Simulation summary

We ran PET-OMat-S (machine-learned potential) on monoclinic Li$_2$HgSnTeSe$_3$ in Cm, no. 8 and found that its B$_0$ is 29 GPa.

We ran r2SCAN on open-framework Si (Si24) (-0.8% [010] uniaxial strain) and found that its atomic volume is 21.6 A^3/atom. Experiment gives unstrained Si (Fd-3m) a volume of 20.02 Å³/atom (298 K, diffraction).

We ran Stillinger-Weber (force field) on trigonal Cd$_3$Zn$_3$SeTe$_5$ in P3m1, no. 156 (+1% [0001] uniaxial strain) and found that its total energy per atom referenced to zero strain is 0.627 meV/atom and its uniaxial tensile stress (negative in compression) is 0.673 GPa.

We ran PBEsol on HfAg5 in P4/mmm (+1% biaxial strain in the (001) plane) and found that its average DOS within approximately ±0.2 eV of the Fermi level is 0.539 states/eV per atom and its mean in-plane stress (negative in compression) is 0.780 GPa.

We ran SCAN+rVV10 on tetragonal Ta$_3$Se$_2$ in I4/mmm, no. 139 and found that its atomic volume is 19.4 A^3/atom.

When hexagonal ScAuO$_2$ in P6$_3$/mmc, no. 194 ((0001) plane strained biaxially by +0.5%) is calculated with PBEsol, the relative change in the (0001) interplanar spacing is -0.307 %.

When ZrSe2I2 in C2/m (+2% biaxial strain in the (001) plane) is calculated with r²SCAN+D3(BJ), the largest Zr–ligand distance in the first coordination shell is 3.079 Å and the relative change in the (001) interplanar spacing is -0.974 %.

When rhombohedral In$_2$Ga$_2$AlSb$_5$ in R3m, no. 160 is calculated with LAK, the calculated minimum direct band gap is 0.176 eV.

When Cd5Sn3Se8 in R-3m (-3% biaxial strain in the (0001) plane) is calculated with HSE06, the average DOS within approximately ±0.4 eV of the Fermi level is 0.119 states/eV per atom, the total energy per atom referenced to zero strain is 13.90 meV/atom and the mean in-plane stress (negative in compression) is -3.094 GPa.

When monoclinic AgHg$_2$InSeS$_3$ in Cm, no. 8 is calculated with HISS+SOC, the atomic volume is 25.6 A^3/atom.

When orthorhombic TiW in Cmmm, no. 65 is calculated with MS-B86bl, the atomic volume is 15.9 A^3/atom.

When tetragonal SrB$_2$C$_2$ in I4/mcm, no. 140 is calculated with r2SCAN, the atomic volume is 11.9 A^3/atom.

When orthorhombic CaYAg$_2$Ga$_4$ in Amm2, no. 38 is calculated with rMS-RPBEl (remark: doubtful: it includes the strain energy of another functional's geometry), the enthalpy of formation is -0.48 eV per atom.

We ran HISS on tetragonal B$_4$P$_2$BiSb in P-4m2, no. 115 and found that its calculated minimum direct band gap is 1.293 eV, its hole effective mass m$_h$* harmonically averaged over directions is 0.226 m₀, its G$_{VRH}$ is 123.1 GPa, its Hill Young's modulus E$_H$ is 284.2 GPa, its C$_{11}$ is 321.9 GPa and its C$_{12}$ is 18.72 GPa.

We ran PBEsol on MgZn2Cd2Te5 in P1 and found that its enthalpy of formation is -0.47 eV per atom.

When rhombohedral Cd$_3$Zn$_2$Se$_2$Te$_3$ in R3m, no. 160 (+1.5% biaxial strain parallel to (0001), zero out-of-plane strain) is calculated with PBEsol (remark: without LO-TO splitting), the highest phonon wavenumber at q = 0 (without LO–TO splitting) is 211 1/cm.